First-principles data

Q: What does r2SCAN meta-GGA give for ScNiP (Pnma)?
A: The magnetic moment is 0.00 μ_B/atom.

Q: What does r2SCAN+rVV10 give for V₅Si₃(101) on top of Ru(0001), coincidence cell 2?
A: The work of separation W_sep is 5.36 J/m², the d_min (film–substrate) is 2.38 Å and the contact potential across the interface is -0.750 eV.

Task: estimate the r2SCAN meta-GGA result for ZrNb₃C₄ (Pm3̄m).
Answer: mass per unit volume 7.45 g/cm3, E_compound − E_competing phases 27 meV per atom, cohesion energy 7.65 eV atom⁻¹ and total density of states (TDOS) at E_F 0.33 per eV per atom

Task: estimate the r2SCAN+rVV10 result for CaNb₂O₄(100) on top of Hg₂GeSe₄(001).
Answer: work of separation W_sep 1.38 J/m², d_min (film–substrate) 2.64 Å and interface dipole -0.243 eV

Q: What does HSE06 with r2SCAN's spin-orbit shift give for a WSeTe/MoS₂ heterobilayer?
A: The calculated E_g(MoS₂) is 2.07 eV and the calculated E_g(WSeTe) is 1.49 eV.

Q: What does r2SCAN+rVV10 give for P63/mcm Zr5Al3C(10-10) on F-43m GaP(100) (remark: this method failed a lab check: work of separation)?
A: The work of separation W_sep is 2.23 J/m².

Task: estimate the r2SCAN meta-GGA result for Fe₂TiSi (Fm3̄m).
Answer: calculated E_g (direct) 0.84 eV
In experiments on Fe2TiSi (full Heusler L2_1, Fm-3m), the band gap is 0.4 eV (film, 300 K, optical absorption).

Q: What does r2SCAN+rVV10 give for La₁₀Si₈O₃(101̄0) on top of Al(110)?
A: The work of separation W_sep is 1.64 J/m², the d_min (film–substrate) is 2.52 Å and the contact potential across the interface is -1.19 eV.

Q: What does HSE06 with r2SCAN's spin-orbit shift give for PtSe2 on Mo0.5W0.5S2?
A: The calculated E_g(Mo₀.₅W₀.₅S₂) is 2.05 eV and the calculated E_g(PtSe₂) is 1.74 eV.

Task: estimate the r2SCAN+rVV10 result for KI(100) on top of Y₂MoO₆(100).
Answer: work of separation W_sep 0.583 J/m², d_min (film–substrate) 2.52 Å and interface dipole -0.784 eV

Q: What does r2SCAN meta-GGA give for yttrium(III) fluoride (P3̄c1)?
A: The B_0 is 137 GPa.

Task: estimate the r2SCAN+rVV10 result for Pm-3m FeCo(110) on P63/mmc Mg(0001).
Answer: work of separation W_sep 2.63 J/m², d_min (film–substrate) 2.50 Å and contact potential across the interface 1.31 eV

Q: What does r2SCAN+rVV10 give for NdGa₂(0001) on top of ThSiO₄(100) (remark: this method failed a lab check: work of separation)?
A: The work of separation W_sep is 1.46 J/m².

Q: What does r2SCAN+rVV10 give for ZnO(112̄0) on top of BaZnO₂(0001)?
A: The work of separation W_sep is 1.58 J/m², the d_min (film–substrate) is 1.91 Å and the interface dipole is 0.964 eV.

Q: What does r2SCAN+rVV10 give for BaSnS₃ (P2₁/c)?
A: The shear elastic modulus is 12 GPa and the Young's modulus is 31 GPa.

Task: estimate the r2SCAN+rVV10 with HSE06 band edges result for RbLaSe₂(0001) with a Cd(0001) overlayer (remark: this method failed a lab check: a barrier's change between two metals on one substrate).
Answer: E_c − E_F at the interface 2.72 eV and E_F − E_v at the interface 0.153 eV

Task: estimate the dielectric-dependent PBE0 result for GaN with an amorphous Tb₂O₃ overlayer (remark: a learned potential made the glass; 4f levels left out).
Answer: calculated band gap of the dielectric 5.16 eV

Q: What does r2SCAN+rVV10 give for Tl(0001) on NaCl(110) (rock salt structure)?
A: The film–substrate separation is 3.15 Å.

Q: What does r2SCAN+rVV10 with HSE06 band edges give for the Pb(001)–baddeleyite-type ZrO₂(001) interface?
A: The E_c − E_F at the interface is 1.07 eV.

Q: What does r2SCAN+rVV10 with HSE06 band edges give for Pbam PbZrO3(001) on F-43m AlSb(100)?
A: The band offset VBM(PbZrO₃) − VBM(AlSb) is -2.79 eV and the band offset CBM(PbZrO₃) − CBM(AlSb) is -0.806 eV.

Task: estimate the r2SCAN+rVV10 with HSE06 band edges result for P21/c La2Si2O7(001) on F-43m GaAs(100), fit 2.
Answer: band offset VBM(La₂Si₂O₇) − VBM(GaAs) -4.03 eV and band offset CBM(La₂Si₂O₇) − CBM(GaAs) 1.62 eV

Task: estimate the r2SCAN+rVV10 with HSE06 band edges result for a WSi₂N₄/ZrNCl heterobilayer.
Answer: band offset CBM(WSi₂N₄) − CBM(ZrNCl) 1.62 eV

Q: What does a dielectric-dependent hybrid with spin–orbit coupling give for the β-(In₀.₁₂₅Ga₀.₈₇₅)₂O₃/β-Al₀.₂₅In₀.₂₅Ga₁.₅O₃ heterojunction, (010) orientation, at the in-plane lattice constant of β-Ga₂O₃?
A: The band offset CBM(β-Al0.25In0.25Ga1.5O3) − CBM(β-(In0.125Ga0.875)2O3) is 0.217 eV, the calculated E_g(β-(In0.125Ga0.875)2O3) is 4.85 eV and the calculated E_g(β-Al₀.₂₅In₀.₂₅Ga₁.₅O₃) is 5.02 eV.

Q: What does r2SCAN+rVV10 give for LaAsTe(101) on top of Cu₂CdSiTe₄(001)?
A: The work of separation W_sep is 0.459 J/m², the d_min (film–substrate) is 2.56 Å and the interface dipole is -0.497 eV.